Task: estimate the HSE06@PBE result for LuAgS2 in I41/amd (-0.8% biaxial strain in the (100) plane).
Answer: calculated lowest direct bandgap 3.557 eV

Task: estimate the rev-vdW-DF2 result for WMoO6 in Pm (-1% biaxial strain in the (001) plane).
Answer: V/N 13 Å3/atom

Task: estimate the DFT (PBEsol) result for Cd₃SeTe₂ in P3m1 (uniaxial strain ε = +1% along [0001]).
Answer: calculated VBM–CBM gap 0.1 eV

Q: What does DFT (PBE) give for ordered Ga₀.₅Al₁.₅O₃ in R3?
A: The lattice constant a is 4.872 angstrom, the c is 13.24 angstrom, the density ρ is 4.513 g/cm^3, the ⟨dNN⟩ is 1.887 angstrom, the shortest bond length from Al to its first coordination sphere is 1.880 angstrom and the longest center-to-vertex distance in the Al coordination polyhedron is 2.005 angstrom.

Task: estimate the DFT (PBEsol) result for half-Heusler ScNiSb (remark: without LO-TO splitting).
Answer: highest-frequency Γ mode without LO–TO splitting 250 cm-1

Q: What does DFT (PBEsol) give for RuSi₂ in Fm3̄m (lattice fixed to that of CoSi₂)?
A: The lowest ω_opt(Γ) (< 0 if imaginary) is 392.2 cm-1.

Q: What does DFT (PBEsol) give for IGZO in R3m (+3% [0001] uniaxial strain, lateral dimensions fixed) (remark: doubtful)?
A: The mh* (harmonic average over directions) is 0.951 m0.

Task: estimate the PET-OMAD-S (machine-learned potential) result for InGaNSb in Pm (remark: without LO-TO splitting).
Answer: highest-frequency Γ mode without LO–TO splitting 696 cm-1

Experimentally, Hg (R-3m) has a volume of 23.35 Å³/atom (diffraction).
Q: What does optB88-vdW give for α-Hg in R-3m (remark: doubtful: it relaxed to a cell whose proportions differ from the given one's by over 8%)?
A: The V/N is 23 Å3/atom.

Q: What does SevenNet-l3i5 (machine-learned potential) give for V₂WCN₂ in Pm?
A: The V/N is 10 Å3/atom.

Task: estimate the PET-OMat-S (machine-learned potential) result for PdNi3In2 in P-6m2 (-1% biaxial strain in the (0001) plane).
Answer: V/N 16 Å3/atom

Q: What does r2SCAN meta-GGA give for Sr₂PdO₃ in Immm?
A: The calculated lowest direct bandgap is 0.834 eV.

Q: What does HSE06@PBE give for Cd₂HgZnS₄ in P3m1 (uniaxial strain ε = -1% along [112̄0])?
A: The calculated lowest direct bandgap is 1.602 eV.

Task: estimate the r2SCAN meta-GGA result for PZT 50/50 in P4mm (remark: doubtful: it includes the strain energy of another functional's geometry).
Answer: enthalpy of formation -2.7 eV atom⁻¹

Q: What does DFT (PBE) give for ScLuTa₂O₈ in P2?
A: The V/N is 12 Å3/atom.

Q: What does PBEsol+U give for CdInAlO4 in R3m (on the lattice of MgInAlO4)?
A: The calculated VBM–CBM gap is 1.6 eV.